{"formula": "manganese germanium nitride", "sg": "P3m1", "xc": "SevenNet-0 (machine-learned potential)", "remark": "not the ground state", "G_VRH [GPa]": 42.18, "modulus of elasticity (Hill average) [GPa]": 109.0, "C11 [GPa]": 123.8, "C12 [GPa]": 40.84, "C13 [GPa]": 66.18, "C33 [GPa]": 248.6}
{"formula": "LiAgB2Si2", "sg": "P-3m1", "xc": "SCAN", "cell volume per atom [Å3/atom]": 13.4}
{"formula": "CdZn3O4", "sg": "R3m", "case": "+1.5% biaxial strain in the (0001) plane", "xc": "optB88-vdW", "theoretical smallest direct gap [eV]": 0.271, "measured": "CdZn3O4 (alloy, P63mc): band gap 2.46 eV (film, near-band-edge luminescence)"}
{"formula": "PtNi3Si4", "sg": "Cmc21", "case": "+1.6% uniaxial strain along [010]", "xc": "rSCAN", "DOS near EF (about ±0.4 eV) [states/eV per atom]": 0.287, "E_strained − E_unstrained [meV atom⁻¹]": 1.924, "tension-positive uniaxial stress [GPa]": 3.167}
{"formula": "TiNb2CN2", "sg": "P3m1", "xc": "DFT (LDA)", "theoretical band gap [eV]": 0.00}
{"formula": "Ge2CO6", "sg": "C222", "case": "at 7.5 GPa", "xc": "AM05", "electron effective mass [mₑ]": 0.50}
{"formula": "PbSi2C3", "sg": "I-4m2", "xc": "PET-OMat-S (machine-learned potential)", "frequency of the lowest Γ-point optical mode (negative values denote imaginary frequencies) [1/cm]": 136.9}
{"formula": "tolbachite (copper(II) chloride)", "sg": "C2/m", "xc": "DFT (LDA)", "magnetization M [μ_B/atom]": 0.33}
{"formula": "Ga2AlPAs2", "sg": "P3m1", "case": "+1.2% uniaxial strain along [0001]", "xc": "PW91", "E_strained − E_unstrained [meV atom⁻¹]": 1.305, "tension-positive uniaxial stress [GPa]": 1.544}
{"formula": "HfZrSn2S8", "sg": "Pm", "case": "-2% biaxial strain in the (001) plane", "xc": "PBE+D3(BJ)", "cell volume per atom [Å3/atom]": 21.9}
{"formula": "W7Mo", "sg": "C2/m", "case": "-2.4% biaxial strain in the (001) plane", "xc": "SCAN", "DOS near EF (about ±0.2 eV) [states/eV per atom]": 0.435}
{"formula": "Zn2Hg2S2TeSe", "sg": "Pm", "case": "-0.5% biaxial strain in the (001) plane", "xc": "Stillinger-Weber (force field)", "cell volume per atom [Å3/atom]": 25.2}
{"formula": "Ta2TiC3", "sg": "P-3m1", "case": "-3.6% uniaxial strain along [0001]", "xc": "DFT-PBEsol", "DOS near EF (about ±0.2 eV) [states/eV per atom]": 0.312}
{"formula": "NbMo", "sg": "Cmmm", "case": "+1.5% shear strain between [010] and [100]", "xc": "WC", "DOS near EF (about ±0.2 eV) [states/eV per atom]": 0.637, "mean magnitude of the group velocity on the Fermi surface [10⁵ m/s]": 7.519}
{"formula": "KLaTiBiO6", "sg": "F-43m", "xc": "DFT-PBEsol", "heat of formation [eV per atom]": -2.31}
{"formula": "cobalt distannide", "sg": "I4/mcm", "xc": "DFT-PBEsol", "theoretical band gap [eV]": 0.00}
{"formula": "ZrNiGe2Si2", "sg": "C2", "xc": "DFT-PBE", "DOS near EF (about ±0.2 eV) [states/eV per atom]": 0.527}
{"formula": "NbP", "sg": "P-6m2", "xc": "DFT-PBEsol", "remark": "without LO-TO splitting", "maximum zone-center phonon frequency (no LO-TO splitting) [1/cm]": 370, "measured": "NbP (I41md): highest zone-centre phonon 391 cm⁻¹ (single crystal, Raman at room temperature)"}
{"formula": "KAgO", "sg": "I4/mmm", "xc": "GLLB-SC", "theoretical smallest direct gap [eV]": 3.736}
{"formula": "Cu2InAlS4", "sg": "P-3m1", "xc": "DFT-PBE", "calculated density [g/cm³]": 3.895, "mean NN distance [Å]": 2.243, "length of lattice vector a [Å]": 3.744, "unit cell dimension c [Å]": 13.95, "mean distance between the S site and its first-shell neighbors [Å]": 2.350}
{"formula": "PdAg2Cu3Sn2", "sg": "Pm", "case": "-0.8% uniaxial strain along [100]", "xc": "PET-MAD-S 1.6 (machine-learned potential)", "E_strained − E_unstrained [meV atom⁻¹]": 0.226, "tension-positive uniaxial stress [GPa]": -0.577}
{"formula": "AlB3N3P", "sg": "Pmm2", "xc": "PBEsol+D3", "electron effective mass [mₑ]": 0.45}
{"formula": "Na5InS4", "sg": "P21/m", "case": "+1.5% biaxial strain in the (010) plane, other dimensions held", "xc": "WC", "theoretical smallest direct gap [eV]": 2.020}
{"formula": "PbWS2Te2", "sg": "P3m1", "xc": "SevenNet-0 (machine-learned potential)", "remark": "doubtful: it includes the strain energy of another functional's geometry", "heat of formation [eV per atom]": -0.37}